Task: estimate the r2SCAN+D3 result for NaOH (Ama2).
Answer: volume per atom 9.2 A^3/atom
Experimentally, NaOH (P21/m) has a volume of 10.98 Å³/atom (diffraction).

Q: What does HSE06 give for rhombohedral lead sesquioxide (R3̄c, #167)?
A: The theoretical direct band gap is 3.05 eV.